Formula; Space group; experiment; Theory; G-modulus [GPa]; Young's modulus of elasticity [GPa]
zincblende boron phosphide; No. 216; shear modulus = 136 GPa, Young's modulus = 362 GPa (polycrystal, nanoindentation); r2SCAN; 174; 389